Q: What does revPBE give for KNbO3 [Pm-3m]?
A: The cell volume per atom is 13 Å^3/atom.
Measurements on KNbO3 (P4mm) find a volume of 12.98 Å³/atom (diffraction).